DFT results

We ran GGA-PBEsol on As$_{2}$Ni$_{2}$SrTi [R3m, rhombohedral] (on the lattice of SrTiNi2Sb2) and found that its average nearest-neighbor distance ⟨d$_{NN}$⟩ is 2.486 angstrom and its average distance from the As site to its first coordination shell is 2.523 angstrom.
When titania (TiO$_{2}$) [P3$_{2}$21, trigonal] (+1.6% biaxial strain in the (0001) plane) is calculated with PW91, the calculated E$_{gap}$ is 3.31 eV. In the lab, unstrained TiO2 (anatase, I41/amd) shows a band gap of 3.15 eV.
When ordered Cd$_{0.5}$Hg$_{0.5}$Te$_{0.875}$Se$_{0.125}$ [P3m1, trigonal] is calculated with GGA-PBEsol, the a is 9.126 angstrom, the length of lattice vector c is 7.476 angstrom, the volumetric mass density is 6.850 g/cm3, the average nearest-neighbor distance ⟨d$_{NN}$⟩ is 2.765 angstrom, the smallest first-neighbour distance of selenium is 2.673 angstrom and the longest Se–neighbour distance in the first coordination sphere is 2.686 angstrom.
When MgO$_{3}$SnZn [P3m1, trigonal] is calculated with HSE06, the calculated direct gap E$_{g}$,dir is 2.200 eV.
When Na2Zn [I4/mcm] is calculated with rSCAN, the density of states N(E) averaged over approximately E$_{F}$ ± 0.2 eV is 0.398 states/eV per atom.
We ran GGA-PBEsol on GeN$_{4}$Si$_{2}$ [Cc, monoclinic] (-1% biaxial strain in the (001) plane) and found that its longest Ge–neighbour distance in the first coordination sphere is 1.847 angstrom and its lattice strain perpendicular to the (001) planes is 0.642 %.
We ran GGA-PBEsol on BaO$_{3}$PdSr [Imm2, orthorhombic] and found that its atomic volume is 16.1 Å^3/atom.
When wolfram (W) (-1.5% biaxial strain in the (001) plane) is calculated with GFN1-xTB (tight binding), the atomic volume is 16.8 Å^3/atom. As measured, unstrained W (Im-3m) has a volume of 15.85 Å³/atom (diffraction).
When lanthanum lutetium oxide (LaLuO$_{3}$) [P3m1, trigonal] (+1.2% biaxial strain in the (0001) plane) is calculated with TPSS, the atomic volume is 14.6 Å^3/atom.
We ran r2SCAN+SOC on SnCSe4 [C2/m] (remark: doubtful: it includes the strain energy of another functional's geometry) and found that its E$_{form}$ is 0.36 eV atom⁻¹.
When AuBiInPd [F$\bar{4}$3m, cubic] is calculated with r2SCAN+rVV10, the density of states N(E) averaged over approximately E$_{F}$ ± 0.2 eV is 0.804 states/eV per atom and the mean Fermi velocity ⟨v$_{F}$⟩ is 5.321 10⁵ m/s.
When ScFeO3 [P4mm] is calculated with MACE-MPA-0 (machine-learned potential) (remark: not the ground state), the atomic volume is 12.8 Å^3/atom.
When C$_{2}$MnV$_{2}$ [Pbam, orthorhombic] is calculated with GGA-PBE, the a is 5.349 angstrom, the length of lattice vector b is 5.383 angstrom and the length of lattice vector c is 3.068 angstrom.
We ran r²SCAN on AlCuO$_{4}$Si [I2$_{1}$2$_{1}$2$_{1}$, orthorhombic] (at 3 GPa) (remark: doubtful) and found that its hole effective mass (harmonic mean over directions) is 6.615 m0.
When Au$_{2}$LaMn [P4/mmm, tetragonal] (+2% biaxial strain in the (001) plane) is calculated with PET-OMat-S (machine-learned potential), the strain energy per atom is 3.779 meV atom⁻¹ and the mean in-plane stress (negative in compression) is 1.404 GPa.
When CuAu-ordered In$_{0.5}$Ga$_{0.5}$Sb [P$\bar{4}$m2, tetragonal] is calculated with r2SCAN+rVV10+SOC (remark: without LO-TO splitting), the highest phonon wavenumber at q = 0 (without LO–TO splitting) is 205 cm^-1.